First-principles data

In3 O8 P2 (space group I-43d) was studied in DFT-HSE06, where its volume per atom equals 13.6 Å^3/atom. In experiments on it, the volume is 13.34 Å³/atom (293 K, diffraction).

The (010) surface of Tb(SeO3)I (space group Pnma) was studied in r2SCAN+rVV10 (remark: 4f levels left out), where its electron affinity χ from a semilocal functional equals 3.09 eV and its E_vac − E_VBM (semilocal DFT) equals 6.79 eV.

BiAl15As16S48 (space group Cm) was studied in DFT-HSE06, where its calculated bandgap energy equals 1.71 eV.

Within DFT-r2SCAN, cobalt in an interstitial position (Co_i) in Mg1 N1 Zr3 (space group Pm-3m) is found to have a Co binding energy (one added atom) of -1.17 eV, a ΔV on adding one Co atom of 6.5 Å3 and a Δμ_tot of the cell upon incorporation of a single Co atom of 0.00 μ_B.